DFT results

DFT-PBE predicts that Sn$_{3}$Au$_{3}$CuAg (Pm) has a lattice parameter along the a axis of 5.529 Å, a b lattice parameter of 4.309 Å and a c-axis lattice parameter of 7.385 Å.

In experiments on LaB6 (Pm-3m), a = 4.153 Å (cubic, CsCl type). DFT-PBEsol predicts that lanthanum hexaboride (Pm$\bar{3}$m) has a lattice parameter along the a axis of 4.131 Å.

DFT-r2SCAN predicts that Ga substituting for Al in B2 NiAl (Pm-3m) (6.25% Ga) has a lattice parameter along the a axis of 2.864 Å, an avg. dopant–NN distance (8 neighbors) of 2.483 Å and a ΔV/V (per-atom volumes) of 0.155 %.

DFT-PBE predicts that Si at the In position (Si$_\text{In}$) in indium(III) arsenide (6.25% Si doping) has a lattice parameter along the a axis of 6.167 Å, an avg. dopant–NN distance (4 neighbors) of 2.449 Å and a ΔV/V (per-atom volumes) of -0.952 %.

DFT-r2SCAN predicts that HfMg (R$\bar{3}$m) has a lattice parameter along the a axis of 3.054 Å and a c-axis lattice parameter of 16.20 Å.

DFT-r2SCAN gives Mo at the Re position (Mo$_\text{Re}$) in hexagonal rhenium diboride (25% Mo doping) a lattice parameter along the a axis of 2.905 Å, a c-axis lattice parameter of 7.557 Å, an avg. dopant–NN distance (8 neighbors) of 2.307 Å and a ΔV/V (per-atom volumes) of 0.985 %.

DFT-PBEsol gives SnGeO4 (P-421m) a lattice parameter along the a axis of 4.597 Å, a c-axis lattice parameter of 6.110 Å, a density of 6.568 g/cm³, an average distance from each atom to its closest neighbor of 1.930 Å and a minimum nearest-neighbour distance of 1.907 Å.

DFT-PBE predicts that HgZn$_{5}$Se$_{2}$Te$_{4}$ (P3m1) has a lattice parameter along the a axis of 4.303 Å and a c-axis lattice parameter of 21.34 Å.

DFT-r2SCAN gives Cl at the S position (Cl$_\text{S}$) in sodium bismuth disulfide (R$\bar{3}$m) (1/14 substitution) a lattice parameter along the a axis of 4.113 Å, a c-axis lattice parameter of 19.96 Å, an avg. dopant–NN distance (6 neighbors) of 3.004 Å and a ΔV/V (per-atom volumes) of 1.998 %.

DFT-PBEsol gives a (100) film of TaPO5 (about 10 Å thick (on the ordered crystal's own axes)) a lattice parameter along the a axis of 3.977 Å, a b lattice parameter of 6.490 Å, an average distance from each atom to its closest neighbor of 1.628 Å and a thickness excluding van der Waals radii of 9.124 Å.

DFT-PBE predicts that FeCrB$_{8}$ (P2/m) has a lattice parameter along the a axis of 4.618 Å, a b lattice parameter of 2.941 Å, a c-axis lattice parameter of 5.365 Å, a density of 4.428 g/cm³, an average distance from each atom to its closest neighbor of 1.778 Å and a conventional unit cell angle β of 90.30 degrees.

Measurements on BaPd2As2 (I4/mmm) find a = 4.489, c = 10.322 Å (ThCr2Si2-type tetragonal, single crystal, 300 K, powder X-ray diffraction). DFT-PBEsol predicts that ThCr2Si2-type BaPd2As2 (I4/mmm) has a lattice parameter along the a axis of 4.454 Å, a c-axis lattice parameter of 10.46 Å, a density of 8.007 g/cm³, an average distance from each atom to its closest neighbor of 2.730 Å and a minimum nearest-neighbour distance of 2.554 Å.

DFT-r2SCAN gives Ga at the Si position (Ga$_\text{Si}$) (site 2 of 4) in Si$_{6}$C$_{5}$Ge (Pmm2) (16.7% Ga doping) a lattice parameter along the a axis of 3.133 Å, a b lattice parameter of 9.782 Å, a c-axis lattice parameter of 4.660 Å, an avg. dopant–NN distance (3 neighbors) of 1.993 Å and a ΔV/V (per-atom volumes) of 2.334 %.

DFT-PBE gives NbZrO$_{4}$ (P$\bar{4}$m2) a lattice parameter along the a axis of 3.594 Å and a c-axis lattice parameter of 5.174 Å.

DFT-PBE predicts that TaTiC$_{2}$ (Pmm2) has a lattice parameter along the a axis of 2.813 Å, a b lattice parameter of 3.045 Å and a c-axis lattice parameter of 5.278 Å.

In experiments on C (Fd-3m), a = 3.56 Å (diamond, 298 K). DFT-PBE gives C (Fd-3m) a lattice parameter along the a axis of 3.572 Å.